First-principles data

We ran PBEsol on Mg3Mn in Pm-3m, #221 and found that its calculated density is 2.768 g/cc, its ⟨dNN⟩ is 3.005 Å, its unit cell dimension a is 4.249 Å and its Mg-site bond length averaged over the 12 nearest neighbours is 3.005 Å.
When CaTiO3 in Pm-3m, #221 (on the lattice of PbTiO3) is calculated with PBEsol+U, the electron effective mass is 0.62 m_e.
We ran SevenNet-0 (machine-learned potential) on LaLuCu2O4 in C2/m, #12 and found that its formation energy from the elements is -2.4 eV per atom.
We ran PBE on MgTa2O6 in P4_2/mnm, #136 (-0.8% uniaxial strain along [001]) and found that its calculated band gap is 2.8 eV. As measured, MgTa2O6 (P42/mnm) has an optical gap of 4.28 eV (at an unstated temperature, from the absorption edge in transmission, on a single crystal).